DFT results

| Compound | Space group | Case | Theory | Remark | Result | expt. |
|---|---|---|---|---|---|---|
| trigonal Hg3S2Se | P3m1, no. 156 | - | DFT (PBEsol) | - | ΔH_f -0.18 eV/atom | - |
| cubic EuTiO3 | - | under 9 GPa pressure | DFT (PBEsol) | doubtful | DOS within ~0.2 eV of E_F 0.704 states/eV per atom; electron spin polarization in an energy window around E_F 74.02 % | - |
| WMoTe4 | - | two-dimensional (2D) nanosheet | DFT (PBE) | - | IP 4.12 eV | - |
| rhombohedral Mg2Zn3O5 | R3m, no. 160 | under 3 GPa pressure | DFT (PBEsol) | - | hole effective mass m_h* harmonically averaged over directions 0.806 mₑ | - |
| tetragonal BaAl4 | I4/mmm, no. 139 | +4.5% (001) biaxial strain, out-of-plane dimension fixed | PBE+D3 | - | lowest optical phonon frequency at Γ (imaginary shown as negative) 65.46 cm^-1 | - |
| CdZnSeTe | P3m1 | - | DFT (PBEsol) | - | length of lattice vector a 4.264 Å; lattice parameter c 7.132 Å; calculated density 5.684 g/cc; mean distance to the closest neighbouring atom 2.587 Å | - |
| orthorhombic WMo3S6Te2 | Imm2, no. 44 | -1.5% equibiaxial strain in (010) | r2SCAN+D3(BJ) | - | cell volume per atom 19.5 Å3/atom | - |
| monoclinic WCr3O12 | Pm, no. 6 | - | rev-vdW-DF2 | - | calculated density 4.599 g/cc; mean distance to the closest neighbouring atom 1.687 Å; length of lattice vector a 4.041 Å; lattice constant b 3.522 Å; lattice parameter c 13.49 Å; lattice angle β of the conventional cell 90.24 ° | - |
| BiTaF8 | Cmmm | - | PBE+D3(BJ) | - | ΔH_f -2.75 eV/atom | - |
| trigonal MgZnSSe | P3m1, no. 156 | under 6 GPa pressure | DFT (r2SCAN) | - | electron band mass 0.22 mₑ | - |
| cubic Rb2TaCl6 | Fm-3m, no. 225 | - | DFT (PBEsol) | - | cell volume per atom 27.3 Å3/atom | - |
| monoclinic IrNi3Ge2Si2 | Pm, no. 6 | +1% equibiaxial strain in (001) | revPBE | - | DOS within ~0.2 eV of E_F 0.303 states/eV per atom; strain energy per atom 1.966 meV atom⁻¹; average of the two in-plane principal stresses (tension taken as positive) 2.301 GPa | - |
| monoclinic Pt2Pd3RuSi3 | Pm, no. 6 | - | DFT (r2SCAN) | - | length of lattice vector a 6.147 Å; lattice constant b 3.685 Å; lattice parameter c 6.191 Å; calculated density 11.41 g/cc; mean distance to the closest neighbouring atom 2.410 Å; lattice angle β of the conventional cell 111.8 ° | - |
| monoclinic Y2AlBN4 | Cm, no. 8 | - | PBE0@PBE | - | calculated minimum direct energy gap 4.072 eV | - |
| tetragonal Pb2SnTiO6 | P4/mmm, no. 123 | - | DFT (LDA) | - | calculated minimum direct energy gap 1.726 eV | - |
| orthorhombic SiO2 | Ima2, no. 46 | +0.75% axial strain in the [100] direction | non-SCC DFTB (tight binding) | - | cell volume per atom 16.7 Å3/atom | unstrained SiO2 (P3221): volume 12.56 Å³/atom (diffraction) |